Computed values

## Cs₂WSe₂S₂ (Pnma)
hybrid DFT (HSE06) results
calculated Eg^dir: 2.51 eV

## Y₅Mg₄In₁₇Sn₄N₃₀ (P3)
DFT (r2SCAN) results
calculated Eg^dir: 0.97 eV

## Ge₂W₂Mo₃N₄Te₆S₂ (P3)
hybrid DFT (HSE06) results
calculated Eg^dir: 1.56 eV
calculated electronic band gap Eg with SOC included: 1.35 eV
density: 6.77 g/cc
signed distance to the hull of all other phases (positive above): 10 meV per atom

## GeTe (P213), no spin
DFT (r2SCAN) results
calculated Eg^dir: 1.06 eV

## ZnCoS₂ (I4̄2d)
hybrid DFT (HSE06) results
calculated Eg^dir: 3.34 eV

## YNb₃O₆ (R32)
hybrid DFT (HSE06) results
calculated Eg^dir: 2.34 eV
density: 6.10 g/cc

## NaTiOF3 (P21/c)
r2SCANh results
calculated Eg^dir: 4.12 eV
density: 3.14 g/cc
signed distance to the hull of all other phases (positive above): 36 meV per atom

## Ga4SnSb2Se (I-42m)
hybrid DFT (HSE06) results
calculated Eg^dir: 0.67 eV

## columbite TiO₂
hybrid DFT (HSE06) results
calculated Eg^dir: 4.30 eV
density: 4.37 g/cc
expt.: density = 4.33 g/cm³ (columbite TiO2-II); TiO2 (anatase, I41/amd): smallest direct gap = 3.5 eV

## monoclinic V₂O₃
r2SCAN+U results
calculated Eg^dir: 0.88 eV
expt.: band gap = 0.6 eV (at an unstated temperature)

## Cs₂TlCuGeTe₄ (P2₁2₁2₁)
hybrid DFT (HSE06) results
calculated Eg^dir: 1.25 eV
calculated electronic band gap Eg with SOC included: 1.02 eV

## KNb₃O₅F₆ (P6₃22)
r2SCANh results
calculated Eg^dir: 4.65 eV
density: 3.29 g/cc

## CaZrO₃ (R3̄)
hybrid DFT (HSE06) results
calculated Eg^dir: 6.56 eV
calculated electronic band gap Eg with SOC included: 6.52 eV

## Sr₂CeHfO₆ (P2₁/c)
hybrid DFT (HSE06) results
calculated Eg^dir: 4.32 eV
calculated electronic band gap Eg with SOC included: 4.23 eV

## Be₂GeS₄ (I4̄2m)
r2SCANh results
calculated Eg^dir: 3.86 eV
calculated electronic band gap Eg with SOC included: 3.09 eV
density: 2.96 g/cc
signed distance to the hull of all other phases (positive above): 39 meV per atom

## Cu₂MgO₄ (I4₁/a)
DFT (r2SCAN) results
calculated Eg^dir: 1.00 eV